Simulation summary

| compound | space group | system | theory | result | experimental value |
|---|---|---|---|---|---|
| H-phase Ti₂AlN | - | - | GGA-PBEsol | E_form -1.3 eV/atom | - |
| hcp Lu | - | - | optB88-vdW | net magnetic moment μ 0.0 μ_B/atom | - |
| GdAgGe | P6̄2m, #189 | - | rVV10 | E_form -0.6 eV/atom | - |
| ZrSnS₃ | Pnma, #62 | - | LAK | cell parameter a 9.571 angstrom; cell parameter along the b axis 3.801 angstrom; unit-cell edge length c 14.415 angstrom | a = 9.188, b = 3.717, c = 13.839 Å (diffraction, on the paper's own axes) |
| transjordanite (Ni₂P) | - | - | LDA | atomic volume 10 Å3/atom | volume = 11.17 Å³/atom (diffraction) |
| CrOCl | Pmmn, #59 | - | optB86b-vdW | orientation-averaged shear modulus G 30.3 GPa; effective isotropic Young modulus Y 73.9 GPa; Poisson's ratio (polycrystalline average) 0.219; elastic stiffness constant C11 146 GPa; elastic stiffness constant C12 27.2 GPa; elastic stiffness constant C13 14.9 GPa | - |
| CdSiO₃ | P2₁/c, #14 | - | PET-MAD (a learned potential that was trained on r2SCAN), at its own relaxed structure and not DFT's | atomic volume 13 Å3/atom | volume = 12.62 Å³/atom (293 K, diffraction) |
| TiAu₂ | I4/mmm, #139 | - | HSE06 | atomic volume 17 Å3/atom | volume = 16.74 Å³/atom (diffraction) |
| full-Heusler Fe₂VSn | - | - | HSEsol | spin magnetic moment μ_S on the iron atom 2.66 μB; spin magnetic moment μ_S on the vanadium atom 0.00 μB | - |
| BaNiF₄ | Cmc2₁, #36 | - | HSE06 | theoretical min. direct gap 6.23 eV | - |
| Be | P6₃/mmc, #194 | - | r2SCAN, at 300 K with vibrations | atomic volume 8 Å3/atom | volume = 8.11 Å³/atom (diffraction) |
| KSb₅S₈ | Pc, #7 | - | GGA-PBEsol | cell parameter a 8.158 angstrom; cell parameter along the b axis 19.286 angstrom; unit-cell edge length c 11.857 angstrom; crystallographic angle β 131.50 degrees | - |
| NbIr | P4/mmm | - | RPBE | cell parameter a 2.886 angstrom; unit-cell edge length c 3.907 angstrom | a = 2.848, c = 3.863 Å (diffraction) |
| La₄InSbS₉ | P4₁2₁2, #92 | - | GGA-PBEsol | atomic volume 24 Å3/atom | volume = 24.90 Å³/atom (293 K, diffraction) |
| CoTiO₃ | R3̄, #148 | based on the r²SCAN + U crystal structure | HISS | theoretical min. direct gap 4.74 eV | - |
| Zn₂P₂S₆ | C2/m, #12 | - | GGA-PBE | theoretical E_g 2.0 eV | band gap = 3.4 eV |